Computed values

We ran r2SCAN on CaAg2In (Fm-3m) (6 GPa) and found that its calculated bandgap is 0.00 eV. When RhB2 (Pmmn) is calculated with PBEsol, the calculated bandgap is 0.00 eV. We ran HSE06 on Rh2CuAl5 (Pm) and found that its calculated bandgap is 0.00 eV. Measurements on BaZr0.5Sn0.5O3 (alloy, Pm-3m) at ambient pressure find a band gap of 4.2 eV (UV-vis diffuse reflectance at room temperature). When Ba2ZrSnO6 (Fm-3m) (1.5 GPa) is calculated with HSE06, the calculated bandgap is 5.99 eV. We ran evGW0@r2SCAN on Ge2Bi2Te3Se3 (Cm) and found that its calculated bandgap is 0.91 eV. We ran PBE0 on NaLiAu2F8 (C2/m) (+2.4% biaxial strain parallel to (001)) and found that its calculated bandgap is 5.35 eV. In the lab, unstrained Sr3V2O8 (R-3m) shows a band gap of 3.45 eV (powder, 295 K, UV-visible diffuse reflectance). We ran LC-ωPBE on Sr3V2O8 (R-3m) (-1.5% biaxial strain parallel to (10-10)) and found that its calculated bandgap is 10.82 eV. When RuRh7 (Fm-3m) (same cell size and shape as RuPt7) is calculated with HSE06, the calculated bandgap is 0.00 eV. We ran HSE06 on V4RhAu3 (I4/mmm) and found that its calculated bandgap is 0.00 eV. We ran SCAN+rVV10 on Pb2Zn2S3Te (Pm) and found that its calculated bandgap is 1.67 eV. We ran HSE06 on ordered Mg0.5Cd0.5O (R3m) and found that its calculated bandgap is 2.00 eV. When Fe2CrCSn (P4/mmm) ([001] axis strained by +3%, remaining dimensions unchanged) is calculated with PBEsol+DMFT, the calculated bandgap is 0.00 eV. We ran HSE06 on InBiO4 (P2/c) (+3% biaxial strain in the (001) plane) and found that its calculated bandgap is 1.04 eV. We ran HSE06 on SnSeTe (P-3m1) (-3% biaxial strain in the (0001) plane) and found that its calculated bandgap is 0.00 eV. When Cs2AuCl (Cmcm) (biaxially strained by +2.4% in the (001) plane, cell otherwise fixed) is calculated with HSE06, the calculated bandgap is 0.96 eV. When Ag2ZrCl6 (R-3) (biaxially strained by +2% in the (0001) plane, cell otherwise fixed) is calculated with HSE06+D3(BJ), the calculated bandgap is 4.10 eV. We ran HSE06 on LaYIr2B2N2 (P4mm) and found that its calculated bandgap is 0.00 eV. We ran GW (G0W0@HSE06) on SrInSnH (P3m1) and found that its calculated bandgap is 0.92 eV. Measurements on HfS2 (hexagonal) find a band gap of 2.0 eV (indirect). When HfS2 (R-3m) is calculated with GW (G0W0@r2SCAN), the calculated bandgap is 2.18 eV. When cubic inverse perovskite Sr3GeO (same cell size and shape as Sr3SnO) is calculated with HISS+SOC, the calculated bandgap is 0.45 eV. We ran HSE12s on ScPdAg (Cmcm) and found that its calculated bandgap is 0.00 eV. We ran HSE06 on GaAl2PAs2 (P3m1) and found that its calculated bandgap is 1.94 eV. When GeF4 (I-43m) (1 GPa) is calculated with HSE06+D3, the calculated bandgap is 8.01 eV. We ran HSE06 on Sc2InN3 (Immm) (+3% uniaxial strain along [100]) and found that its calculated bandgap is 2.25 eV. When Ti2Mo2Cu (I4/mmm) is calculated with HSE06, the calculated bandgap is 0.00 eV. We ran HSE06 on Hf2SiGeO8 (C222) and found that its calculated bandgap is 5.27 eV. We ran EV93 on NaAuC2 (C2/m) and found that its calculated bandgap is 1.44 eV. We ran HISS on Ta3Ir2In3 (P-62m) and found that its calculated bandgap is 0.00 eV. We ran OFR2 on Ba2Cu3S5 (Cmmm) and found that its calculated bandgap is 0.00 eV. Measurements on unstrained Sc2Se3 (Fddd) find a band gap of 2.13 eV. When Sc2Se3 (Pnma) (+4.5% biaxial strain parallel to (001)) is calculated with LDA, the calculated bandgap is 0.00 eV. When Rb2HfBr6 (I4/m) is calculated with HSE06, the calculated bandgap is 4.37 eV. We ran r2SCAN+SOC on Ir2PbGe (P-6m2) and found that its calculated bandgap is 0.00 eV.